LDA predicts that MnBi (P63/mmc, #194) (under 3 GPa pressure) has a density of states within about 0.2 eV of the Fermi level of 1.278 states/eV per atom, a mean Fermi velocity of 2.549 10⁵ m/s, a spin polarisation near the Fermi level of -52.82 % and a largest spin moment on one atom of 2.731 μB. When MnBi (P63/mmc) at ambient pressure is measured, the ordered moment is 3.9 μB (single crystal, for Mn, 5 K, single-crystal neutron diffraction).
PBE predicts that VSbO5 (Amm2) has a volume of 13.0 Å³ per atom.
B3PW91 gives AlNbTe4 (I222, #23) ([010]–[001] shear strain: +6.75%) a computed smallest direct gap of 1.582 eV.
rev-vdW-DF2 gives Hf3MoS8 (P-3m1, #164) (remark: doubtful: it includes the strain energy of another functional's geometry) an energy of formation of -1.50 eV per atom.
PBE predicts that CsBa2AsCl2 (P-6m2) (+1.5% uniaxial strain along [11-20]) (remark: without LO-TO splitting) has a top optical phonon of 159 cm⁻¹.
LDA gives TiVP2 (Imm2, #44) (remark: doubtful: the smearing may have much effect on the result) a net moment of 0.00 μB per atom.
PET-MAD-S 1.6 (machine-learned potential) gives ZrTaNb2N4 (P-6m2, #187) (under uniaxial strain of +3% in the [0001] direction) an energy relative to the unstrained cell of 15.64 meV/atom and a uniaxial stress, positive in tension of 15.39 GPa.
PBE gives Ir3Ni3GeSi2 (P-6, #174) ((0001)-plane biaxial strain: -2.25%, cell clamped out of plane) a density of states within about 0.2 eV of the Fermi level of 0.519 states/eV per atom, an energy relative to the unstrained cell of 20.02 meV/atom and a mean in-plane stress, positive in tension of -11.84 GPa.
PBEsol gives MnFePt2 (P4/mmm, #123) a density of states within about 0.4 eV of the Fermi level of 0.793 states/eV per atom and a largest spin moment on one atom of 3.343 μB.
PBE predicts that L21 ScCu2In has an elastic Debye temperature of 325.6 K.
PBEsol gives wurtzite SiGe an energy of formation of 0.03 eV per atom.
PBE gives VGe2Sb (R3m) (-0.8% biaxial strain in the (0001) plane) a density of states within about 0.2 eV of the Fermi level of 0.753 states/eV per atom and a mean Fermi velocity of 2.547 10⁵ m/s.